Simulation summary

Compound, Space group, Case, Theory, Remark, Result, experiment
Al2NAs, "P-4m2, #115", -, PET-OMAD-S (machine-learned potential), -, second-order elastic constant C44 64.98 GPa; Poisson's ratio (Hill) 0.293; empirically estimated Vickers hardness 8.239 GPa; longitudinal sound velocity v_l (polycrystalline) 7.023 km/s; transverse acoustic velocity v_T in polycrystalline form 3.799 km/s; θ_D^el 504.2 K, -
ordered Sn0.25Si0.25Ge0.5, "P-4m2, #115", -, MACE-MPA-0 (machine-learned potential), -, second-order elastic constant C44 27.75 GPa; Poisson's ratio (Hill) 0.321; empirically estimated Vickers hardness 3.499 GPa; longitudinal sound velocity v_l (polycrystalline) 4.253 km/s; transverse acoustic velocity v_T in polycrystalline form 2.186 km/s; θ_D^el 249.2 K, -
Pb3S2Se, "P-3m1, #164", -, MACE-MPA-0 (machine-learned potential), -, second-order elastic constant C44 34.29 GPa; Poisson's ratio (Hill) 0.287; longitudinal sound velocity v_l (polycrystalline) 3.243 km/s; transverse acoustic velocity v_T in polycrystalline form 1.772 km/s; θ_D^el 193.1 K, -
NbZn3, "Pm-3m, #221", constrained to the MnZn3 lattice, PBEsol, -, second-order elastic constant C44 146.5 GPa; Poisson's ratio (Hill) 0.288; longitudinal sound velocity v_l (polycrystalline) 6.450 km/s; transverse acoustic velocity v_T in polycrystalline form 3.521 km/s; θ_D^el 497.7 K, -
Ga2AlNAs2, "I-4m2, #119", -, PBE, doubtful, second-order elastic constant C44 54.27 GPa; Poisson's ratio (Hill) 0.267; empirically estimated Vickers hardness 6.760 GPa; longitudinal sound velocity v_l (polycrystalline) 5.432 km/s; transverse acoustic velocity v_T in polycrystalline form 3.061 km/s; θ_D^el 379.1 K, -
In2CO, "P4/mmm, #123", -, MACE-MPA-0 (machine-learned potential), -, second-order elastic constant C44 76.96 GPa; Poisson's ratio (Hill) 0.318; longitudinal sound velocity v_l (polycrystalline) 5.158 km/s; transverse acoustic velocity v_T in polycrystalline form 2.664 km/s; θ_D^el 371.2 K, -
Cd4Hg3SeTe6, "R3m, #160", -, Stillinger-Weber (force field), -, second-order elastic constant C44 16.51 GPa, -
Sc2LuAlO6, "R3, #146", -, MACE-MPA-0 (machine-learned potential), -, second-order elastic constant C44 86.61 GPa; Poisson's ratio (Hill) 0.284; longitudinal sound velocity v_l (polycrystalline) 7.107 km/s; transverse acoustic velocity v_T in polycrystalline form 3.904 km/s; θ_D^el 575.8 K, -
Mn3HgSeSTe2, "P3m1, #156", -, MACE-MPA-0 (machine-learned potential), -, second-order elastic constant C44 11.00 GPa, -
Al, Fm-3m, -, PBEsol, -, second-order elastic constant C44 38.88 GPa, "C44 28.4 GPa (fcc, single crystal, 298 K)"
HfZrNbN3, "P3m1, #156", -, PET-OMat-S (machine-learned potential), -, second-order elastic constant C44 172.8 GPa; Poisson's ratio (Hill) 0.295; longitudinal sound velocity v_l (polycrystalline) 6.569 km/s; transverse acoustic velocity v_T in polycrystalline form 3.541 km/s; θ_D^el 519.8 K, -
fcc gold, -, -, r2SCAN, -, second-order elastic constant C44 28.83 GPa, "C44 42 GPa (fcc, 298 K)"
SnTiSe4, "I-4, #82", -, MACE-MPA-0 (machine-learned potential), -, second-order elastic constant C44 1.09 GPa; Poisson's ratio (Hill) 0.154; longitudinal sound velocity v_l (polycrystalline) 1.232 km/s; transverse acoustic velocity v_T in polycrystalline form 0.788 km/s; θ_D^el 79.56 K, -
WRuN2, P63/mmc, -, PET-MAD-S 1.6 (machine-learned potential), -, second-order elastic constant C44 93.56 GPa, -
GaAlNP, "P3m1, #156", -, PBEsol, doubtful, second-order elastic constant C44 52.53 GPa; Poisson's ratio (Hill) 0.292; empirically estimated Vickers hardness 8.602 GPa; longitudinal sound velocity v_l (polycrystalline) 7.044 km/s; transverse acoustic velocity v_T in polycrystalline form 3.815 km/s; θ_D^el 513.6 K, -
Ti2Nb4C3, P-3m1, -, PET-OMat-S (machine-learned potential), -, second-order elastic constant C44 33.48 GPa; Poisson's ratio (Hill) 0.346; longitudinal sound velocity v_l (polycrystalline) 6.261 km/s; transverse acoustic velocity v_T in polycrystalline form 3.041 km/s; θ_D^el 422.4 K, -
BaBi2Pb, "P4/mmm, #123", -, PET-OMat-S (machine-learned potential), -, second-order elastic constant C44 19.05 GPa; Poisson's ratio (Hill) 0.368; longitudinal sound velocity v_l (polycrystalline) 2.351 km/s; transverse acoustic velocity v_T in polycrystalline form 1.074 km/s; θ_D^el 110.6 K, -
HgCd3S3Se, "P3m1, #156", -, Stillinger-Weber (force field), -, second-order elastic constant C44 31.14 GPa; Poisson's ratio (Hill) 0.264; longitudinal sound velocity v_l (polycrystalline) 4.287 km/s; transverse acoustic velocity v_T in polycrystalline form 2.428 km/s; θ_D^el 272.8 K, -
TlLi2CuO2, "I4mm, #107", -, MACE-MPA-0 (machine-learned potential), -, second-order elastic constant C44 2.06 GPa; Poisson's ratio (Hill) 0.389, -
CoCu2, "I4/mmm, #139", -, PET-OMat-S (machine-learned potential), -, second-order elastic constant C44 87.80 GPa; Poisson's ratio (Hill) 0.347; longitudinal sound velocity v_l (polycrystalline) 5.106 km/s; transverse acoustic velocity v_T in polycrystalline form 2.474 km/s; θ_D^el 366.6 K, -
B2 YZn, Pm-3m, -, WC, -, second-order elastic constant C44 46.90 GPa; Poisson's ratio (Hill) 0.279; longitudinal sound velocity v_l (polycrystalline) 4.407 km/s; transverse acoustic velocity v_T in polycrystalline form 2.441 km/s; θ_D^el 290.0 K, "C44 47.3 GPa (single crystal, single-crystal measurement), Debye temperature 307 K (from the elastic constants, on a single crystal)"
Cd3Hg3S5Se, P3m1, -, PET-OMAD-S (machine-learned potential), -, second-order elastic constant C44 11.92 GPa; Poisson's ratio (Hill) 0.385; longitudinal sound velocity v_l (polycrystalline) 3.463 km/s; transverse acoustic velocity v_T in polycrystalline form 1.500 km/s; θ_D^el 171.2 K, -
Pb3SeTe2, "P-6m2, #187", constrained to the Ca3SeTe2 lattice, PET-OMat-S (machine-learned potential), -, second-order elastic constant C44 35.46 GPa, -
MoNb2CN2, P3m1, -, PET-OMAD-S (machine-learned potential), -, second-order elastic constant C44 39.42 GPa; Poisson's ratio (Hill) 0.394; longitudinal sound velocity v_l (polycrystalline) 6.529 km/s; transverse acoustic velocity v_T in polycrystalline form 2.729 km/s; θ_D^el 419.4 K, -
ZrNb2MoN4, "P-3m1, #164", -, PET-OMAD-S (machine-learned potential), -, second-order elastic constant C44 180.4 GPa; Poisson's ratio (Hill) 0.263; longitudinal sound velocity v_l (polycrystalline) 7.863 km/s; transverse acoustic velocity v_T in polycrystalline form 4.457 km/s; θ_D^el 668.1 K, -
B2 TiRu, -, -, LDA, -, second-order elastic constant C44 94.22 GPa; Poisson's ratio (Hill) 0.296; longitudinal sound velocity v_l (polycrystalline) 6.729 km/s; transverse acoustic velocity v_T in polycrystalline form 3.622 km/s; θ_D^el 502.1 K, -
ZrSnC2, "P-4m2, #115", -, MACE-MPA-0 (machine-learned potential), -, second-order elastic constant C44 30.57 GPa; Poisson's ratio (Hill) 0.391; longitudinal sound velocity v_l (polycrystalline) 4.709 km/s; transverse acoustic velocity v_T in polycrystalline form 1.992 km/s; θ_D^el 264.8 K, -
spinel ZnSc2O4, -, -, PBEsol, -, second-order elastic constant C44 90.15 GPa; Poisson's ratio (Hill) 0.297; longitudinal sound velocity v_l (polycrystalline) 7.726 km/s; transverse acoustic velocity v_T in polycrystalline form 4.152 km/s; θ_D^el 606.2 K, -
ordered Sc0.5In0.5N, "P4/mmm, #123", -, SevenNet-l3i5 (machine-learned potential), -, second-order elastic constant C44 92.91 GPa, -
CaF2-type platinum dialuminide, -, -, PBE, -, second-order elastic constant C44 41.49 GPa, -
Al5PAs4, R3m, -, GFN1-xTB (tight binding), -, second-order elastic constant C44 25.29 GPa; Poisson's ratio (Hill) 0.310; empirically estimated Vickers hardness 4.448 GPa; longitudinal sound velocity v_l (polycrystalline) 5.465 km/s; transverse acoustic velocity v_T in polycrystalline form 2.868 km/s; θ_D^el 343.0 K, -
InBNAs, P3m1, -, PBEsol, -, second-order elastic constant C44 40.12 GPa; Poisson's ratio (Hill) 0.272; longitudinal sound velocity v_l (polycrystalline) 5.871 km/s; transverse acoustic velocity v_T in polycrystalline form 3.286 km/s; θ_D^el 443.6 K, -